Simulation summary

brookite titanium(IV) oxide by HSEsol => calculated E_g 3.75 eV; vs expt.: band gap 3.0 eV (brookite)
corundum-type diindium trioxide (0001) surface, 9.7-Å-thick slab by r²SCAN => calculated E_g 1.94 eV; vs expt.: bulk In2O3 (corundum (α), R-3c): optical gap 3.7 eV
monoclinic Bi3SbSeTe5 (Cm, monoclinic), 2D sheet, 2L by rVV10 => calculated E_g 0.42 eV
TiNiSi4 (R-3m), (11-20) surface, 7.3 Å film by r²SCAN => calculated E_g 0.00 eV
portlandite (CaH2O2), 2D sheet, 1L by PBEsol+D3(BJ) => calculated E_g 3.74 eV
wurtzite gallium monoarsenide (10-10) surface (P63mc, hexagonal), 10.3-Å-thick slab by revPBE+D3(BJ) => calculated E_g 1.11 eV; vs expt.: bulk GaAs (phase not stated): band gap 1.42 eV (298 K, direct, intrinsic)
HfZr3S8 (P-3m1), sheet, 1 layer by HSE06@PBE => calculated E_g 2.08 eV
rock-salt gallium mononitride (Fm-3m, cubic) by HSE => calculated E_g 1.88 eV; vs expt.: GaN (phase not stated): band gap 3.5 eV (2 K, unstrained, undoped, free-exciton photoluminescence)
orthorhombic B3N2P (Cmc21, orthorhombic) by HSE06@PBE => calculated E_g 4.11 eV
3R-moly disulfide (R3m, rhombohedral), 2D sheet, 4L by PBE+D3(BJ) => calculated E_g 0.88 eV
tetragonal magnesium dihydride (100) surface, 13.5-Å-thick slab by HSE06@PBE => calculated E_g 4.50 eV
tetragonal As2BaMnNb (100) surface (I-4m2, tetragonal), 8.0-Å-thick slab by GGA-PBE => calculated E_g 0.00 eV
marcasite lithium superoxide (001) surface (Pnnm, orthorhombic), 5.3-Å-thick slab by GGA-PBE => calculated E_g 0.38 eV
alpha-gallium sesquioxide (0001) surface (R-3c, rhombohedral), 6.7-Å-thick slab by HSE06@PBE => calculated E_g 4.73 eV; vs expt.: bulk Ga2O3 (α, corundum, R-3c): band gap 5.1 eV
chalcopyrite silver indium disulfide (110) surface, 4.2-Å-thick slab by HSE06@PBE => calculated E_g 3.09 eV; vs expt.: bulk AgInS2 (chalcopyrite, I-42d): band gap 1.9 eV
rhombohedral InSbSeTe2 (R3m, rhombohedral) by optB86b-vdW => calculated E_g 0.00 eV
orthorhombic ordered PdGe0.5Si0.5 (Pmc21, orthorhombic) by GGA-PBE => calculated E_g 0.00 eV
Si2Ge2H, sheet, with F for the outermost H by HSE06@PBE => calculated E_g 0.91 eV
tetragonal ordered Hf0.5Zr0.5Al3 (100) surface (I4mm, tetragonal), 8.0-Å-thick slab by GGA-PBEsol => calculated E_g 0.00 eV
tetragonal Al2Ru (100) surface (I4/mmm, tetragonal), 4.7-Å-thick slab by HSE => calculated E_g 0.00 eV; vs expt.: bulk Al2Ru (Fddd): band gap 0.3 eV (polycrystal, 95% dense, Arrhenius fit of resistivity above 500 K)
monoclinic lithium metaborate (LiBO2) (P21/c, monoclinic) by HSE => calculated E_g 7.45 eV; vs expt.: optical gap 7.56 eV (vacuum-UV transmission cutoff)
tetragonal ordered PbSe0.5S0.5 (P4/mmm, tetragonal) by WC => calculated E_g 0.25 eV; vs expt.: PbSe0.5S0.5 (alloy, Fm-3m): band gap 0.33 eV (300 K)
cadmium difluoride (CdF2), (111)-cut slab, around 10 angstroms thick, outermost fluorine swapped out for chlorine by HSE06@PBE => calculated E_g 4.14 eV
orthorhombic calcium magnesium silicide (CaMgSi) (Pnma, orthorhombic), (001) facet, 4.1-Å-thick slab by HSE => calculated E_g 0.76 eV; vs expt.: bulk CaMgSi (Pnma): band gap 0.26 eV (photoemission)